Simulation summary

## TiHfGe2Si2 (space group No. 5)
PET-OMAD-S (machine-learned potential) results
volume: 16 Å³/atom

## In4N2PAs (space group P-42m)
PBEsol results
volume: 21 Å³/atom

## zinc-blende BeSe (space group No. 216)
r2SCAN results
volume: 17 Å³/atom

## SrHfIrAl (space group F-43m)
vdW-DF-C09 results
volume: 19 Å³/atom

## SrInBi2 (space group C2/m)
PET-MAD-S 1.6 (machine-learned potential) results
volume: 31 Å³/atom

## Y2C electride (space group R-3m)
r2SCAN results
volume: 23 Å³/atom
expt.: volume = 22.71 Å³/atom (diffraction)

## Mg2CdTe3 (space group No. 44)
SevenNet-0 (machine-learned potential) results
volume: 35 Å³/atom

## CuPt2 (space group No. 139)
HISS results
volume: 14 Å³/atom

## Au6TeSe6 (space group No. 166)
SevenNet-l3i5 (machine-learned potential) results
volume: 24 Å³/atom

## CuPt2Y (space group No. 139)
r2SCAN results
volume: 17 Å³/atom

## Al2PBi (space group I-42d), -1.5% uniaxial strain along [001]
PBEsol results
volume: 25 Å³/atom

## Ag3Pd2La (space group No. 191)
r2SCAN results
volume: 20 Å³/atom

## CuMo (space group No. 123)
PET-OMAD-S (machine-learned potential) results
volume: 13 Å³/atom

## ScZr (space group No. 57), superlattice with a 2 + 2 repeat
HISS results
volume: 24 Å³/atom

## V4NbTi (space group No. 216)
PBEsol results
volume: 15 Å³/atom

## NbTaMg4N6 (space group No. 8), pressure: 2.5 GPa
PBEsol results
volume: 12 Å³/atom